LDA predicts that FePdNi$_2$ (P4/mmm, no. 123) (remark: doubtful) has an average Fermi velocity of 2.741 10⁵ m/s.
PBE gives PdCoOS (R3m, no. 160) (biaxial ε$_∥$ = +2%, (11$\bar{2}$0) plane) an average Fermi velocity of 2.611 10⁵ m/s, an energy difference ΔE with respect to the unstrained lattice of 10.28 meV atom⁻¹ and an average in-plane stress (σ$_{xx}$ + σ$_{yy}$)/2 (tensile > 0) of 5.998 GPa.
MS2 gives NbN (Fm-3m) an average Fermi velocity of 8.973 10⁵ m/s.
PBE gives Li$_2$ScTa (Pmm2, no. 25) (+0.75% axial strain in the [100] direction) an average Fermi velocity of 3.377 10⁵ m/s.
PBE+D3(BJ) predicts that AgSnTeSe (R3m) has an average Fermi velocity of 7.972 10⁵ m/s.
r²SCAN predicts that CuAl$_3$ (P4/mmm, no. 123) (remark: doubtful) has an average Fermi velocity of 11.50 10⁵ m/s.
PW91 gives rock-salt CdSe (+3.6% uniaxial deformation along [111], cell otherwise fixed) an average Fermi velocity of 4.172 10⁵ m/s, an energy difference ΔE with respect to the unstrained lattice of 8.582 meV atom⁻¹ and a σ$_{uniaxial}$ (tensile > 0) of 3.215 GPa.
r²SCAN predicts that PtPb (P6$_3$/mmc, no. 194) (remark: doubtful) has an average Fermi velocity of 8.836 10⁵ m/s.
PBEsol predicts that CaCuOS (Pmmm, no. 47) (pressure: 15 GPa) has an average Fermi velocity of 6.307 10⁵ m/s.
PBEsol gives BaSi (Cmcm, no. 63) (remark: doubtful) an average Fermi velocity of 3.067 10⁵ m/s.
LDA predicts that CoNiSi (F$\bar{4}$3m, no. 216) has an average Fermi velocity of 2.143 10⁵ m/s.
PBE+SOC predicts that EuH2 (Fm-3m) has an average Fermi velocity of 1.150 10⁵ m/s and a largest on-site spin moment of 6.571 μB.
PBE predicts that ZnPbPSb (Pmm2, no. 25) has an average Fermi velocity of 4.279 10⁵ m/s.
LDA predicts that AgIn (P3m1, no. 156) (+0.8% axial strain in the [0001] direction) has an average Fermi velocity of 9.139 10⁵ m/s.
vdW-DF-cx predicts that HfTiSi2 (Cmmm) (remark: doubtful) has an average Fermi velocity of 3.884 10⁵ m/s.
PBEsol predicts that NiAg (R$\bar{3}$m, no. 166) has an average Fermi velocity of 3.063 10⁵ m/s and an energy relative to the Cmmm phase of -55.08 meV atom⁻¹.
LDA predicts that LaZrBr$_2$ (R3m, no. 160) has an average Fermi velocity of 1.080 10⁵ m/s.
rev-vdW-DF2 gives Ge (P6$_3$/mmc, no. 194) (remark: doubtful) an average Fermi velocity of 12.87 10⁵ m/s.
MS2 predicts that NiSc (Pm$\bar{3}$m, no. 221) (biaxially strained by +3% in the (001) plane, cell otherwise fixed) has an average Fermi velocity of 5.971 10⁵ m/s.
revPBE gives ZrN (P63/mmc) (remark: doubtful) an average Fermi velocity of 4.573 10⁵ m/s.
PBE+SOC predicts that TaN (Fm$\bar{3}$m, no. 225) (constrained to the ZrN lattice) (remark: doubtful) has an average Fermi velocity of 8.276 10⁵ m/s.
optB88-vdW predicts that Au$_2$NiAg (F$\bar{4}$3m, no. 216) has an average Fermi velocity of 5.407 10⁵ m/s.
PBE predicts that CoAgZn$_2$ (P4/mmm, no. 123) (biaxially strained by +1% in the (001) plane, cell otherwise fixed) has an average Fermi velocity of 4.809 10⁵ m/s.
LDA (VWN) predicts that fluorite-type TbH$_2$ (biaxial ε$_∥$ = -1.5%, (111) plane) (remark: not the ground state) has an average Fermi velocity of 0.481 10⁵ m/s, a spin polarisation near the Fermi level of -93.83 % and a largest on-site spin moment of 5.881 μB. Experimentally, unstrained TbH2 (Fm-3m) has an ordered moment of 7.6 μB (for Tb, 4.6 K, neutron diffraction).
PBE predicts that CuBiO$_2$ (R$\bar{3}$m, no. 166) (constrained to the NaBiO$_2$ lattice) has an average Fermi velocity of 2.199 10⁵ m/s.
PBE gives CsCl-type TiCu (P4/mmm starting geometry) an average Fermi velocity of 3.031 10⁵ m/s, a largest on-site spin moment of 0.631 μB and an energy per atom referenced to the CuPt-type structure of -161.5 meV atom⁻¹.
LDA predicts that TiS2 (P-3m1) (+3% biaxial strain in the (0001) plane, other dimensions held) has an average Fermi velocity of 2.979 10⁵ m/s, an energy difference ΔE with respect to the unstrained lattice of 17.41 meV atom⁻¹ and an average in-plane stress (σ$_{xx}$ + σ$_{yy}$)/2 (tensile > 0) of 5.112 GPa.
r²SCAN+D4 gives InBSb2 (R3m) (at 1.5 GPa) (remark: doubtful) an average Fermi velocity of 4.367 10⁵ m/s.
PBE gives Al$_3$In (Pm$\bar{3}$m, no. 221) (biaxial ε$_∥$ = +1.5%, (111) plane) (remark: doubtful) an average Fermi velocity of 11.73 10⁵ m/s and an energy difference ΔE with respect to the unstrained lattice of 1.652 meV atom⁻¹.
WC predicts that L12 TiPt$_3$ (Pm$\bar{3}$m, no. 221) (biaxially strained by +1% in the (110) plane, cell otherwise fixed) has an average Fermi velocity of 2.728 10⁵ m/s.
LDA gives TaVC$_2$ (P$\bar{6}$m2, no. 187) (remark: doubtful) an average Fermi velocity of 4.080 10⁵ m/s.
LDA gives moncheite (PtTe$_2$) (remark: doubtful) an average Fermi velocity of 5.480 10⁵ m/s.